DFT results

cuprite Cu2O (-1.5% uniaxial strain along [111]) was studied in rigid-ion Morse (force field), where its lowest optical-branch frequency at the BZ center (negative for an imaginary mode) equals -41.86 cm⁻¹.

Mg2Pb3Se5 (No. 139) (+0.8% uniaxial strain along [100]) was studied in optB88-vdW, where its direction-averaged hole mass m_h (harmonic mean) equals 0.213 m_0.

VPbO4 (No. 65) was studied in PET-OMat-S (machine-learned potential) (remark: not the ground state), where its lowest optical-branch frequency at the BZ center (negative for an imaginary mode) equals 93.38 cm⁻¹.

CdZnTe2 (No. 115) was studied in AM05, where its lowest optical-branch frequency at the BZ center (negative for an imaginary mode) equals 49.07 cm⁻¹.

Experiment gives ZrO2 (P42/nmc) a volume of 11.13 Å³/atom (diffraction). ZrO2 (No. 137) was studied in LDA, where its volume per atom equals 10.7 Å^3/atom.

ZrHf3O8 (No. 65) was studied in r²SCAN+rVV10, where its volume per atom equals 12.6 Å^3/atom.

A 2D form of MoS2 was studied in PBE+D3(BJ), where its electron affinity (EA) equals 4.14 eV.

InAl3O6 (No. 146) was studied in LDA (remark: doubtful: it includes the strain energy of another functional's geometry), where its E_form equals -2.93 eV atom⁻¹.

Within LDA, a sheet of MoReSe4 (-1% biaxial strain in its plane) is found to have a workfunction of 4.49 eV.

Within PBEsol, corundum-type In2O3 (+4.5% shear strain between [1-100] and [0001]) (remark: doubtful: two programs disagree under PBEsol) is found to have a direction-averaged hole mass m_h (harmonic mean) of 1.552 m_0.

Within r²SCAN+D3(BJ), RuO4 (C2/c) (at 2 GPa) is found to have a calculated smallest valence-to-conduction band gap at the same k-point of 2.557 eV.

Within PBEsol, NaCrO2 (No. 12) (on the lattice of CuCrO2) is found to have a calculated band gap of 0.00 eV.

CsScMo2O8 (P-3m1) (-1% uniaxial strain along [1-100]) was studied in r2SCAN (remark: doubtful), where its direction-averaged hole mass m_h (harmonic mean) equals 3.461 m_0.

Within PBE, V6OsGe (Pm-3) (+1.5% uniaxial strain along [110]) is found to have a volume per atom of 13.7 Å^3/atom.

Within BLYP, SnSi (No. 51) is found to have a calculated band gap of 0.00 eV.

Experimentally, Ge (Fd-3m) has a shear modulus of 55 GPa (polycrystal, 298 K) and a Young's modulus of 138 GPa. simple cubic Ge was studied in PBE+rVV10L, where its electronic density of states near the Fermi level (within about 0.2 eV) equals 0.481 states/eV per atom, its average band velocity magnitude at E_F equals 14.17 10⁵ m/s, its Hill shear modulus equals 23.68 GPa, its aggregate Young's modulus Y (VRH) equals 64.02 GPa, its elastic stiffness coefficient c11 equals 155.2 GPa and its elastic stiffness coefficient c12 equals 30.17 GPa.